DFT results

PBE run on Ta₃Mo₃N₄(110) slab (space group P4mm), 4.3 Å film finished: N(E) within ~0.2 eV of E_F = 0.900 states/eV per atom
PBE run on CaCo₂As₂ (space group I4/mmm) finished: N(E) within ~0.2 eV of E_F = 0.552 states/eV per atom, spin polarization near the Fermi level = 21.32 %, largest on-site spin moment = 0.655 μ_B; vs experiment: ordered moment 0.37 μB (for Co, 10 K, saturation magnetisation)